Simulation summary

1. CaP₄ (space group P2₁/c): DFT-r2SCAN volume per atom 23.2 Å^3/atom
2. K2CrBr4 (space group P4/mmm): r2SCAN+rVV10 volume per atom 33.4 Å^3/atom
3. Ge₂Nd₄SSe (space group I4̄m2): r2SCAN+rVV10 volume per atom 26.6 Å^3/atom
4. AgScSe₂ (space group P2₁2₁2₁): r2SCAN+rVV10 volume per atom 21.9 Å^3/atom
5. Br₂CsIn (space group Cmcm): DFT-r2SCAN volume per atom 38.5 Å^3/atom
6. VReNi3Si (space group R3m): DFT-r2SCAN volume per atom 11.5 Å^3/atom
7. LiNa₇ (space group Pm3̄): DFT-r2SCAN volume per atom 35.8 Å^3/atom
8. CuLaS₂ (space group P2₁/c): r2SCANh volume per atom 20.8 Å^3/atom [observed: volume 20.86 Å³/atom (diffraction)]
9. IOPu (space group P4/nmm): r2SCAN+rVV10 volume per atom 24.8 Å^3/atom [observed: volume 24.97 Å³/atom (diffraction)]
10. vanadia (V₂O₅) (space group C2/m): DFT-r2SCAN volume per atom 13.8 Å^3/atom [observed: volume 12.42 Å³/atom (diffraction)]
11. GdLuO₂Te (space group Cmce): DFT-r2SCAN volume per atom 19.0 Å^3/atom
12. Cr₃Fe₃O₈ (space group P4̄2m): r2SCAN+U volume per atom 10.7 Å^3/atom